[PET-OMat-S+D3(BJ) (machine-learned potential)] zinc-blende SiC: volume = 10.3 Å³/atom [experiment: volume = 10.35 Å³/atom (diffraction)]
[SevenNet-0 (machine-learned potential)] NiCu5 intermetallic (C2/m): volume = 11.6 Å³/atom
[DFT (PBEsol)] LaYO3 (lanthanum yttrium oxide) (P2_1/m): volume = 14.6 Å³/atom
[DFT (PBE)] Sn3GeSi2N8 (Pm): volume = 13.7 Å³/atom
[MACE-MPA-0 (machine-learned potential)] Sn2GeC3Si4 (Cm) (remark: doubtful: it relaxed to a cell whose proportions differ from the given one's by over 8%): volume = 16.1 Å³/atom
[PET-MAD-S 1.6+D3(BJ) (machine-learned potential)] YGaAlN3 (yttrium gallium aluminum nitride) (Cc): volume = 12.7 Å³/atom
[rev-vdW-DF2] CoNiBr4 (P2/m): volume = 23.2 Å³/atom
[DFT (r2SCAN)] GeTiO4 (Pmmm): volume = 9.9 Å³/atom
[PET-OMAD-S (machine-learned potential)] VTaC2 (P-6): volume = 10.6 Å³/atom
[PET-MAD-S 1.6 (machine-learned potential)] In5PAs4 (R3m): volume = 27.9 Å³/atom
[SevenNet-l3i5 (machine-learned potential)] MgZn3O4 (magnesium zinc oxide) (R3m): volume = 12.4 Å³/atom
[PBEsol+D3(BJ)] Ca4Bi2S (calcium bismuth sulfide) (Fmmm): volume = 29.6 Å³/atom
[PBE+D3(BJ)] SnMoS4 (tin molybdenum sulfide) (Cm): volume = 19.6 Å³/atom
[PBE+D3(BJ)] Cd3Br2Cl4 (P-1): volume = 26.6 Å³/atom
[PET-OMAD-S (machine-learned potential)] TiGeSi (C2/c): volume = 14.6 Å³/atom
[PET-MAD-S 1.6 (machine-learned potential)] TaPO5 (P4/nmm): volume = 11.9 Å³/atom [experiment: TaPO5 (P21/c): volume = 14.08 Å³/atom (diffraction)]
[AM05] Zr4C3N (Pm-3m): volume = 12.5 Å³/atom
[MACE-MPA-0 (machine-learned potential)] TaVCN (Cm): volume = 10.2 Å³/atom
[PET-MAD-S 1.6 (machine-learned potential)] Ga4ScAl3P8 (gallium scandium aluminum phosphide) (Fmm2): volume = 21.1 Å³/atom
[PET-OMAD-S (machine-learned potential)] Al3As2Bi (I-4m2): volume = 25.6 Å³/atom
[DFT (r2SCAN)] Cs2PbCdBr5Cl (Pmmm): volume = 37.4 Å³/atom
[PET-MAD-S 1.6 (machine-learned potential)] SnSi2CGe2 (Imm2): volume = 19.1 Å³/atom
[SevenNet-0+D3(BJ) (machine-learned potential)] SiGe3N4O2 (P1): volume = 13.3 Å³/atom
[PET-MAD-S 1.6 (machine-learned potential)] rhombohedral Sb (R-3m): volume = 31.7 Å³/atom [experiment: volume = 30.14 Å³/atom (diffraction)]
[DFT-LDA] TiCoGe (titanium cobalt germanide) (P-62m): volume = 13.0 Å³/atom
[DFT (PBEsol)] TiPdSi2 (titanium palladium silicide) (Pmn2_1): volume = 14.1 Å³/atom
[DFT (PBEsol)] GeSiO4 (P21): volume = 14.7 Å³/atom
[PET-OMat-S (machine-learned potential)] In2GaN3 (indium gallium nitride) (P3m1): volume = 14.7 Å³/atom
[MACE-MPA-0 (machine-learned potential)] Na6SbPS8 (P-4): volume = 23.1 Å³/atom
[DFT-LDA] Nb (Im-3m): volume = 17.0 Å³/atom [experiment: volume = 18.07 Å³/atom (diffraction)]
[GFN1-xTB (tight binding)] Zr2TaSi9C12 (P31m): volume = 12.4 Å³/atom
[DFT (PBEsol)] Li2CrO4 (lithium chromium oxide) (Cmcm): volume = 10.6 Å³/atom [experiment: Li2CrO4 (R-3): volume = 12.68 Å³/atom (diffraction)]